zinc-blende BP [F-43m]
functional: PET-MAD, harmonic, on a structure that the potential relaxed and DFT didn't
remark: without LO-TO splitting
top optical phonon: 802 cm⁻¹
experiment: highest zone-centre phonon = 794 cm⁻¹ (zinc blende, 300 K, Raman scattering)

demicheleite-(Cl) (BiSCl) [Pnma]
functional: BLYP
remark: it relaxed far from the starting structure
energy of formation: -0.66 eV per atom
experiment: formation enthalpy = -207.5 kJ/mol, or -0.7169 eV/atom (powder, 298 K, decomposition pressure measurements)

Ni3S4 [Fd-3m]
functional: PBE0
energy of formation: -0.48 eV per atom
experiment: formation enthalpy = -0.446 eV/atom (298 K)

α-MoSi2 [I4/mmm]
functional: RPBE
isotropic shear modulus: 176 GPa
isotropic Young's modulus: 408 GPa
isotropic Poisson's ratio: 0.159
elastic constant C11: 383 GPa
elastic constant C12: 107 GPa
elastic constant C13: 84.9 GPa
experiment: shear modulus = 166.5 GPa (tetragonal, about 96% dense, 6.041 g/cc), Young's modulus = 421.69 GPa (293 K), Poisson's ratio = 0.15 (single crystal, ultrasonic pulse echo at room temperature), C11 = 410 GPa (C11b, single crystal, 0 K values), C12 = 104.2 GPa, C13 = 83.8 GPa

calcite-type FeBO3 [R-3c], on the r2SCAN+U structure
functional: CAM-B3LYP
calculated least direct gap: 6.81 eV

Li2GeO3 [Cmc21]
functional: DFT-PBEsol
volume: 10.6 Å³ per atom
experiment: volume = 10.66 Å³/atom (diffraction)

spinel CoCr2O4 [Fd-3m]
functional: DFT-HSE06
calculated band gap: 3.90 eV
experiment: band gap = 2.5 eV (single crystal, 10 K, optical conductivity onset from reflectivity)

Cr₂GeC MAX phase
functional: vdW-DF2
elastic constant C33: 250 GPa
elastic constant C44: 73.8 GPa
elastic constant C66: 55.2 GPa

Mn5Si3-type Zr₅Si₃ [P6₃/mcm]
functional: DFT-r2SCAN
energy of formation: -0.87 eV per atom
experiment: formation enthalpy = -576.1 kJ/mol (hexagonal)

C15 V₂Ta
functional: r²SCANh
net moment: 0.10 μB per atom

TbN [Fm-3m]
functional: revPBE+D3
volume: 14.7 Å³ per atom
experiment: volume = 15.01 Å³/atom (diffraction)

CdSb [Pbca]
functional: SCAN
bulk modulus: 47 GPa

rock-salt SrTe [Fm-3m]
functional: MS2
isotropic shear modulus: 22.4 GPa
isotropic Young's modulus: 55.4 GPa
isotropic Poisson's ratio: 0.239
elastic constant C11: 85.1 GPa
elastic constant C12: 10.6 GPa
elastic constant C13: 10.6 GPa

CuMg₂ [Fddd]
functional: DFT-HSE06
volume: 18.2 Å³ per atom
experiment: volume = 18.22 Å³/atom (diffraction)

Heusler SnTiPd₂
functional: DFT-r2SCAN
lattice constant a: 6.430 Å
experiment: a = 6.335 Å (cubic MnCu2Al-type full Heusler, 300 K, powder XRD)

MnP-type IrSi [Pnma]
functional: revTPSS
energy of formation: -0.72 eV per atom
experiment: formation enthalpy = -129 kJ/mol